Calculated properties

Crystal & Symmetry & System & Functional & Remark & Result & experimental value \\
\hline
Al2Mn3B2(170) surface & Cmmm, No. 65 & - & r2SCAN & - & surface energy 2.23 J/m² & - \\
CdZnTe2 & I-42d & - & r2SCAN+rVV10 & - & ΔHf -0.52 eV per atom & - \\
KWSbO6 & Ima2 & (112) surface & r2SCAN & - & surface energy 1.00 J/m² & - \\
Cr2B3 & Cmcm, No. 63 & - & r2SCAN & - & atomic volume 8.0 A^3/atom & volume = 8.10 Å³/atom (diffraction) \\
MoLaN3 & C2/c, No. 15 & - & HSE06 & - & calculated energy gap 3.20 eV & - \\
V2Nb4Si5 & Ibam, No. 72 & - & r2SCAN & - & atomic volume 14.6 A^3/atom & - \\
Cu5Li2Si4O14 & P-1, No. 2 & - & HSE06 & - & calculated Eg (direct) 4.13 eV; ρ_calc 4.00 g/cc; E_hull (compound itself excluded from the hull) 8 meV per atom & - \\
GdY3V4O16 & C222 & - & r2SCAN+U & the magnetic order is undecided & total magnetic moment per atom 0.29 μB/atom & - \\
IrY2O6 & P2_1/c, No. 14 & - & r2SCAN & - & atomic volume 13.0 A^3/atom & - \\
BiGdO3 & Pnma, No. 62 & - & r2SCAN & - & bulk modulus K 115 GPa & - \\
VGa2O4 & Imma, No. 74 & - & HSE06 & - & bulk modulus calculated with the HSE06 hybrid functional 202.6 GPa; shear modulus (HSE06) 86 GPa; HSE06 Young's modulus 227 GPa & - \\
B2 MnZn & Pm-3m & - & r2SCAN & - & ΔHf -0.11 eV per atom & - \\
Zn5TeSe4 & I-4m2, No. 119 & - & r2SCAN+rVV10 & - & ΔHf -0.75 eV per atom & - \\
1T-chromium ditelluride & - & - & r2SCAN+rVV10 & - & atomic volume 26.0 A^3/atom & - \\
tetragonal SiS2 & I-42d & - & AFQMC on cohesion (with the RPA's size correction) & - & atomisation energy per atom calculated with AFQMC 4.364 eV per atom; correlation share of E_coh 40 % & SiS2 (Ibam): cohesive energy = 4.21 eV per atom (heats of formation) \\
BaNb2O11P2 & R-3m, No. 166 & - & r2SCAN & - & ρ_calc 3.95 g/cc; E_hull (compound itself excluded from the hull) 4 meV per atom; atomisation energy per atom 6.16 eV per atom & - \\
Al2Si2O7 & C2/c & - & r2SCAN & - & atomic volume 10.5 A^3/atom & - \\
TiPdSi & Pnma & (101) surface & r2SCAN & - & surface energy 2.26 J/m² & - \\
ZrMnFe & Amm2 & - & r2SCAN & - & ρ_calc 7.15 g/cc; E_hull (compound itself excluded from the hull) 43 meV per atom; atomisation energy per atom 4.67 eV per atom; electronic DOS g(EF) 0.60 per eV per atom & - \\
Bi2BaO6 & P-31m, No. 162 & - & r2SCAN & - & calculated energy gap 1.92 eV & optical gap = 2.6 eV (diffuse reflectance) \\
Ti2GaN & P63/mmc & - & r2SCAN, at 300 K with vibrations & - & vibrationally corrected r²SCAN volume at 300 K 13.03 A^3/atom & - \\
HfMgN2 & I4_1/amd, No. 141 & - & HSE06 & - & calculated energy gap 1.78 eV & - \\
Pt2W & Immm, No. 71 & - & r2SCAN & - & ΔHf -0.35 eV per atom & - \\
MoHf2Si2(111) surface & P4/mbm, No. 127 & - & r2SCAN & - & surface energy 2.38 J/m² & - \\
BaSCl & Immm, No. 71 & - & the RPA on formation and cohesion (on r2SCAN's orbitals) & - & RPA cohesive energy 4.19 eV per atom; compound formation energy from RPA total energies -2.29 eV per atom & - \\
VHfGe & I4/mmm, No. 139 & - & PBEsol & - & bulk modulus K 167 GPa & - \\
Al2Pd2Ce & P4/nmm, No. 129 & - & r2SCAN & - & ρ_calc 7.01 g/cc; E_hull (compound itself excluded from the hull) 7 meV per atom; atomisation energy per atom 4.73 eV per atom; electronic DOS g(EF) 0.73 per eV per atom & - \\
CaCo2As2 & I4/mmm & - & r2SCAN & - & atomic volume 16.2 A^3/atom & - \\
Zn3WN4 & Pmn21 & (010) surface & r2SCAN & - & ionisation energy 5.57 eV & - \\
indium antimonide (InSb) & - & - & r2SCAN & - & G 22.5 GPa; tensile modulus 57.6 GPa & shear modulus = 22.1 GPa (isotropic average of measured elastic constants), Young's modulus = 61.9 GPa (zincblende, isotropic polycrystal average) \\
Ti4MoC4 & I4/m & - & PBEsol+DMFT at 600 K with a fixed double counting, paramagnetic & - & Eg (DMFT, paramagnetic) 0.0 eV; mass enhancement m*/m from DFT+DMFT 1.13; γ per formula unit (DMFT) 10.5 mJ/(mol K²); maximum DMFT instantaneous local moment √⟨m_z²⟩ 1.75 Bohr magnetons; largest long-lived local moment along one axis in paramagnetic DMFT 0.16 Bohr magnetons & - \\
RuO3 & P6322 & - & HSE06 & - & calculated energy gap 0.00 eV & - \\